First-principles data

Zr5SiN8 (No. 166); HSE06; mean atomic volume 13 Å3/atom
Au2ZnIn2Se4S (Cm); PBEsol; heat of formation -0.3 eV atom⁻¹
CsRbIn2I4 (C2); PBEsol; average high-frequency dielectric constant 4.496; n_avg (long-wavelength limit, mean over directions) 2.120
dreyerite (bismuth vanadium tetraoxide); LDA; mean atomic volume 14 Å3/atom [lab value: volume = 14.63 Å³/atom (diffraction)]
MgGa2Se2Te2 (C2), +1% biaxial strain in the (100) plane; r2SCAN; unit cell dimension a 8.360 Å; lattice parameter b 11.34 Å; cell parameter along the c axis 6.002 Å; crystal density 4.654 g cm⁻³; nearest-neighbor distance averaged over all atoms 2.518 Å; minimum distance from Mg to its nearest neighbors 2.610 Å
grumiplucite (HgBi2S4) (C2/m); PBEsol (remark: without LO-TO splitting); ω_max(Γ) 340 1/cm
Y2Ni2Ga (Immm), -1.5% biaxial strain in the (001) plane; PET-OMat-S (machine-learned potential) (remark: without LO-TO splitting); ω_max(Γ) 224 1/cm
chalcopyrite copper aluminum selenide; r2SCAN; lowest Γ-point phonon frequency excluding acoustic modes (imaginary reported as negative) 64.56 1/cm